Computed values

| Crystal | Space group | Case | Functional | Volume per atom [Å³ per atom] | observed |
|---|---|---|---|---|---|
| Cd3ZnS2Te2 | P3m1 | at 4.5 GPa | r2SCAN | 26 | - |
| In2AuBi3 | Cm, No. 8 | - | HSE06 | 28 | - |
| SBr | Aea2, No. 41 | under 4 GPa pressure | HSE06+D3 | 24 | SBr (Aea2) at ambient pressure: volume 30.02 Å³/atom (diffraction) |
| LaAu4In | F-43m, No. 216 | - | MACE-MPA-0 (machine-learned potential) | 22 | - |
| α-NbPd3 | - | -0.5% (110) biaxial strain | HSE06 | 15 | unstrained NbPd3 (I4/mmm): volume 15.01 Å³/atom (diffraction) |
| AlB3P2Sb2 | Cmm2, No. 35 | under 3 GPa pressure | r2SCAN+SOC | 17 | - |
| Zr2TiSe4Te2 | C2/m, No. 12 | - | HSE06+D3(BJ) | 24 | - |
| Nb3Mo3AgAl | R3, No. 146 | - | r2SCAN | 17 | - |
| K2SICl3Br2 | Fmm2 | - | r2SCAN | 30 | - |
| LaScP2 | P4/mmm, No. 123 | - | HSE12s | 24 | - |
| Ru4Al3In9 | P1, No. 1 | +2.4% (001) biaxial strain | r2SCAN | 22 | - |
| Ba2ZnSeO6 | Fm-3m | - | PBEsol | 12 | - |